First-principles data

zircon-type lutetium orthovanadate (I4₁/amd)
functional: SevenNet-0 (machine-learned potential)
V/N: 13 A^3/atom
measured: volume 12.80 Å³/atom (298 K, diffraction)

Mn-Co compound MnCo₃ (P6₃/mmc)
functional: r²SCAN
remark: doubtful
V/N: 12 A^3/atom

C₅H₈N₄O₄ (Cc)
functional: rVV10
calculated Eg^dir: 3.179 eV

InBr (Cmcm), -3% biaxial strain in the (010) plane
functional: AM05
lowest optical phonon frequency at Γ (imaginary shown as negative): 26.72 cm⁻¹

C3 Hf3 N1 Ti1 (Amm2)
functional: LDA
density of states N(E) averaged over approximately EF ± 0.2 eV: 0.204 states/eV per atom

BeHgSn₂As₄ (beryllium mercury tin arsenide) (I4̄)
functional: HSE06
calculated Eg^dir: 0.453 eV

Rb2LiScH6 (Fm-3m)
functional: HSE12
remark: doubtful
direction-averaged hole mass mh (harmonic mean): 2.054 m_0

As1 Hg1 P1 (C2)
functional: PBEsol
V/N: 21 A^3/atom

Pb4 S1 Sn1 Te4 (R3̄m)
functional: r²SCAN
formation energy from the elements: -0.5 eV atom⁻¹

V-Rh-Co-Ir compound VRhCoIr (Pmmm), (001) plane strained biaxially by -1.6%
functional: PET-OMat-S (machine-learned potential)
energy relative to the unstrained structure: 9.234 meV per atom
mean in-plane stress (negative in compression): -7.405 GPa

Ca2Cu2PAs (P-6m2)
functional: PET-MAD-S 1.6 (machine-learned potential)
elastic constant C44: 42.05 GPa
Hill-averaged Poisson ratio: 0.212
vL (polycrystal): 5.447 km s⁻¹
vt (polycrystal): 3.292 km s⁻¹
elastic-constant Debye temperature TD: 405.5 K

AgBi₃S₅ (silver bismuth sulfide) (C2/m), (100) plane strained biaxially by -1.5%
functional: PBEsol
calculated Eg^dir: 0.404 eV
measured: unstrained AgBi3S5 (C2/m): band gap 0.6 eV (polycrystal, 295 K, diffuse reflectance absorption edge)

quaternary Heusler MnFeCoGa
functional: WC
density of states N(E) averaged over approximately EF ± 0.2 eV: 1.050 states/eV per atom
mean Fermi velocity ⟨vF⟩: 1.009 10⁵ m/s
spin polarization ratio near the Fermi energy: 89.75 %
maximum spin magnetic moment on a single atom: 2.573 μB

BiInSe3 (R3m)
functional: r²SCAN+D4
V/N: 27 A^3/atom

MgSc2ZrO6 (R3)
functional: r²SCAN
volumetric mass density: 4.279 g/cc
mean NN distance: 2.057 angstrom
unit cell dimension a: 5.333 angstrom
c: 14.25 angstrom
average distance from the Zr site to its 6 nearest neighbors: 2.115 angstrom

Al2 Ga4 P1 Sb5 (P3m1)
functional: PBEsol
V/N: 27 A^3/atom